Calculated properties

GeSi$_7$ [No. 160], -2% biaxial strain in the (0001) plane | Tersoff (force field) | volume: 19.7 Å³/atom
sarcopside-type Ni$_3$P$_2$O$_8$, at 6 GPa | SevenNet-l3i5 (machine-learned potential) | volume: 10.4 Å³/atom; vs observed: Ni3P2O8 (P21/c) at ambient pressure: volume 10.65 Å³/atom (diffraction)
La2PtO4 [I4/mmm] | PBE | volume: 15.4 Å³/atom
Rh6PtNi [P-6m2] | MACE-MPA-0 (machine-learned potential) | volume: 14.0 Å³/atom
Hf$_3$AlN [No. 63], +2.25% biaxial strain in the (001) plane | PBE | volume: 17.3 Å³/atom
TiRhAl$_2$ [No. 166] | PBE | volume: 15.6 Å³/atom
Nb$_2$O$_5$ [No. 55] | PBE | volume: 17.9 Å³/atom; vs observed: Nb2O5 (C2/c): volume 11.91 Å³/atom (diffraction)
Rb$_2$PbClF$_6$ [No. 225] | LDA | volume: 19.5 Å³/atom
GeSn$_7$ [No. 215] | PET-OMat-S (machine-learned potential) | volume: 35.1 Å³/atom
cubic BaZrO$_3$ [No. 221], started as Pm-3m | PBEsol | volume: 14.6 Å³/atom; vs observed: volume 14.73 Å³/atom (diffraction)
MoPb2 [P6422], -2.25% uniaxial strain along [1-100] | PBE | volume: 22.3 Å³/atom
TiWCo$_4$ [No. 216] | MACE-MPA-0 (machine-learned potential) | volume: 12.2 Å³/atom
GeGaSbTe$_4$ [No. 160] | rVV10 | volume: 30.1 Å³/atom
B3 AlSb | PET-MAD-S 1.6+D3(BJ) (machine-learned potential) | volume: 29.1 Å³/atom; vs observed: volume 28.86 Å³/atom (diffraction)
WMoS$_2$Se$_2$ [No. 156], -2.4% biaxial strain in the (0001) plane | rev-vdW-DF2 | volume: 18.7 Å³/atom
TaZrC$_2$ [No. 166] | MACE-MPA-0 (machine-learned potential) | volume: 12.1 Å³/atom
Ti$_2$SeS [No. 44], -0.75% biaxial strain in the (100) plane | GFN1-xTB (tight binding) | volume: 16.7 Å³/atom
CsCl-type MnZn | PBE | volume: 13.9 Å³/atom; vs observed: volume 14.47 Å³/atom (diffraction)
In$_2$GaAs$_3$ [No. 156] | PET-OMat-S+D3(BJ) (machine-learned potential) | volume: 26.7 Å³/atom
δ-AuSn [No. 194], at 4 GPa | PBEsol | volume: 21.7 Å³/atom; vs observed: AuSn (P63/mmc) at ambient pressure: volume 22.35 Å³/atom (diffraction)
Bi2ScAlO6 [P4/mmm] | PBEsol | volume: 11.8 Å³/atom
SiSn [No. 119] | PBE | volume: 22.0 Å³/atom
Sb$_2$Te$_3$ [No. 166], -1.5% biaxial strain in the (0001) plane | CHGNet 0.3.0+D3(BJ) (machine-learned potential) | volume: 31.4 Å³/atom; vs observed: unstrained Sb2Te3 (R-3m): volume 31.24 Å³/atom (diffraction)
C15 MgCu$_2$, at 5 GPa | SevenNet-0 (machine-learned potential) | volume: 13.8 Å³/atom; vs observed: MgCu2 (Fd-3m) at ambient pressure: volume 14.42 Å³/atom (diffraction)